With PET-OMAD-S (machine-learned potential), we obtain for orthorhombic nickel germanide (#62) a volume of 13.1 Å³/atom. As measured, it has a volume of 13.40 Å³/atom (diffraction).
With revM06, we obtain for Cu$_{2}$ZnGeTe$_{4}$ (#82) ((001) plane strained biaxially by -1.5%) (remark: doubtful) a calculated band gap of 2.26 eV.